Computed values

PtGa (space group R-3m) was studied in DFT-r2SCAN (remark: doubtful: it includes the strain energy of another functional's geometry), where its formation energy equals -0.57 eV per atom. Experiment gives PtGa (P213) a formation enthalpy of -115 kJ/mol (give or take 0.024, by direct synthesis calorimetry).

Within DFT-r2SCAN, Ca₃LuNP₂ (space group Immm) is found to have an atomic volume of 21.7 Å³/atom.